DFT results

ZnGeO3 in Amm2, +1.6% uniaxial strain along [010]; r²SCAN; computed smallest direct gap: 2.045 eV
Na3LiSr2O4 (sodium lithium strontium oxide) in Cm; HSE06; computed smallest direct gap: 4.396 eV
Ba2Cu2Cd2S5 (barium copper cadmium sulfide) in C2/m, +2% uniaxial strain along [001]; DD-RSH-CAM+SOC; computed smallest direct gap: 2.732 eV; vs expt.: unstrained Ba2Cu2Cd2S5 (C2/m): band gap = 2.21 eV (UV-vis diffuse reflectance)
HgZn4Se4Te in Imm2; AM05; computed smallest direct gap: 0.426 eV
Mg2Cd2ZnTe5 (magnesium cadmium zinc telluride) in R3m, +2.25% shear strain between [0001] and [1-100]; LDA; computed smallest direct gap: 0.987 eV
Sn2Pb3SeTe4 in R3m; B3LYP; computed smallest direct gap: 1.215 eV
ScAlO3 (scandium aluminum oxide) in R32; PBEsol; computed smallest direct gap: 4.521 eV
BaHN in Pnma; revM06; computed smallest direct gap: 3.908 eV
B-V2O5 in C2/c, +4.5% biaxial strain in the (010) plane; r²SCAN; computed smallest direct gap: 1.833 eV; vs expt.: unstrained V2O5 (Pmmn): smallest direct gap = 2.3 eV (powder, diffuse reflectance)
CsLiS (cesium lithium sulfide) in P4/nmm; HSE06; computed smallest direct gap: 3.662 eV
Sn3Pb3S2Se4 in C2, -0.5% biaxial strain in the (010) plane; HSE06; computed smallest direct gap: 0.294 eV
AlP (aluminum phosphide) in P42/mnm; GW (G0W0@r2SCAN); computed smallest direct gap: 2.896 eV; vs expt.: AlP (zincblende, F-43m): smallest direct gap = 3.62 eV (300 K, excitonic gap, photoluminescence)